DFT results

According to HSE06, rhombohedral BaTiO3 (R3m, No. 160) (at p = 5 GPa) has a theoretical lowest direct bandgap of 3.571 eV. Experiment gives BaTiO3 (tetragonal, P4mm) at ambient pressure a smallest direct gap of 3.13 eV (single crystal, 298 K, from k^2 extrapolation, optical absorption edge). According to PBEsol, ordered Sc0.5Al0.5N (P-4m2, No. 115) (+1.5% (100) biaxial strain, out-of-plane dimension fixed) has a theoretical lowest direct bandgap of 2.849 eV. At the GW (G0W0 from PBE) level, zinc-blende CdS (ε_biax = -3.6% in the (001) plane) shows a theoretical lowest direct bandgap of 1.865 eV. In the lab, unstrained CdS (zincblende, F-43m) shows a band gap of 2.4 eV (300 K, direct). According to GW (G0W0 from LDA), cubic K3Sb has a theoretical lowest direct bandgap of 1.363 eV. Measurements on K3Sb (Fm-3m) find a band gap of 1.4 eV (cubic, p-type photocathode). According to PBEsol, tetragonal PtS (at p = 4 GPa) has a theoretical lowest direct bandgap of 0.585 eV. When PtS (tetragonal, B17, P42/mmc) is measured, the band gap is 0.64 eV (polycrystal, thermal gap, p-type). At the PBEsol level, wurtzite ZnO (P63mc, No. 186) (ε_biax = -0.8% in the (0001) plane) shows a theoretical lowest direct bandgap of 0.710 eV. In experiments on unstrained ZnO (wurtzite, P63mc), the band gap is 3.35 eV (300 K, direct). At the B3LYP level, stishovite (SiO2) (at p = 2 GPa) shows a theoretical lowest direct bandgap of 7.951 eV. When SiO2 (P42/mnm) at ambient pressure is measured, the optical gap is 8.75 eV (single crystal, 290 K, optical absorption threshold). At the PBEsol level, InAl2As2Sb (I-4m2, No. 119) (in the unit cell of GaAl2As2Sb) shows a theoretical lowest direct bandgap of 0.864 eV. At the LDA level, antifluorite Li2S (Fm-3m) shows a theoretical lowest direct bandgap of 4.169 eV. According to AM05, In2GaN3 (Immm, No. 71) has a theoretical lowest direct bandgap of 0.395 eV. At the HSE06@PBE level, BaHI (P4/nmm, No. 129) shows a theoretical lowest direct bandgap of 3.432 eV. According to HSE06@PBE, InAlPAs (Pmm2) (-0.5% biaxial strain in the (001) plane) has a theoretical lowest direct bandgap of 1.840 eV. According to RPBE, CaC2-I (I4/mmm) (at 15 GPa) has a theoretical lowest direct bandgap of 2.006 eV. At the WC level, rutile SnO2 (relaxed from the Pnnm structure) shows a theoretical lowest direct bandgap of 0.873 eV. As measured, it has a band gap of 3.5 eV (rutile). According to PBEsol, zinc-blende GaAs (F-43m) (at 8 GPa) has a theoretical lowest direct bandgap of 1.142 eV. As measured, GaAs (cubic, F-43m) at ambient pressure has a band gap of 1.4 eV (298 K). According to RPBE+D3, zinc-blende ZnS (F-43m) (+6.75% shear strain between [001] and [110]) has a theoretical lowest direct bandgap of 2.069 eV. As measured, unstrained ZnS (zincblende, F-43m) has a band gap of 3.54 eV (300 K, direct). At the HSE06@PBE level, In2AlN3 (P-3m1, No. 164) (shear strain of +3% between the [0001] and [11-20] directions) shows a theoretical lowest direct bandgap of 2.258 eV. At the HSE06@PBE level, alpha-KHF2 (I4/mcm, No. 140) (at p = 16 GPa) shows a theoretical lowest direct bandgap of 10.74 eV. According to HSE03, LaScO3 (P-6m2, No. 187) (in the unit cell of LaLuO3) has a theoretical lowest direct bandgap of 3.038 eV. Measurements on unstrained LaScO3 (Pnma) find a band gap of 6.0 eV (onset of optical conductivity). At the GW (G0W0 from PBE) level, rock-salt SrS (at p = 8 GPa) shows a theoretical lowest direct bandgap of 3.993 eV. Measurements on SrS (NaCl structure, Fm-3m) at ambient pressure find a smallest direct gap of 4.83 eV (2 K, at X). At the GW (G0W0 from PBE) level, zinc-blende BeSe (F-43m, No. 216) (at p = 8 GPa) shows a theoretical lowest direct bandgap of 6.275 eV. Experiment gives BeSe (zincblende, F-43m) at ambient pressure a smallest direct gap of 5.5 eV (direct gap at zone centre). At the GW (G0W0 from PBEsol) level, NaYSe2 (R-3m, No. 166) shows a theoretical lowest direct bandgap of 4.028 eV. According to GW (G0W0 from PBEsol), B1 MgSe has a theoretical lowest direct bandgap of 3.829 eV. In experiments on MgSe (zinc blende, F-43m), the band gap is 4.05 eV (300 K). At the LDA level, TiSi2C3 (I-4m2, No. 119) shows a theoretical lowest direct bandgap of 0.791 eV. At the HSE06 level, AlBN2 (P3m1, No. 156) (+2.4% (10-10) biaxial strain, out-of-plane dimension fixed) shows a theoretical lowest direct bandgap of 5.914 eV. According to GLLB-SC, B3 BeTe (at p = 1.5 GPa) has a theoretical lowest direct bandgap of 4.800 eV. Measurements on BeTe (zinc blende, F-43m) at ambient pressure find a smallest direct gap of 4.1 eV (300 K, optical reflection). At the PBEsol level, zinc-blende ZnSe (F-43m) (-2.4% uniaxial strain along [001], other dimensions held) shows a theoretical lowest direct bandgap of 1.293 eV. In experiments on unstrained ZnSe (F-43m), the band gap is 2.82 eV. At the HSE06@PBE level, NaP3 (R-3m, No. 166) shows a theoretical lowest direct bandgap of 1.246 eV. At the PBEsol+D3(BJ) level, 2H-SnS2 (P-3m1) shows a theoretical lowest direct bandgap of 1.623 eV. In the lab, it shows a smallest direct gap of 2.88 eV (optical measurement). According to HSE06@PBE, CdCl2 (R-3m, No. 166) (ε_biax = -1.2% in the (0001) plane) has a theoretical lowest direct bandgap of 4.993 eV. In the lab, unstrained CdCl2 (R-3m) shows a band gap of 6.4 eV (single crystal, near-normal-incidence reflectance). At the PBEsol0 level, CsCaH3 (Pm-3m, No. 221) shows a theoretical lowest direct bandgap of 4.753 eV. According to HSE06@PBE, Ca2PI (R-3m, No. 166) (at p = 8 GPa) has a theoretical lowest direct bandgap of 2.278 eV.